antiperovskite ZnCo3N: calculated and measured properties

Lattice constant a
- calculated, r2SCAN: 3.721 Å
- calculated, PBE: 3.743 Å
- expt.: 3.764 Å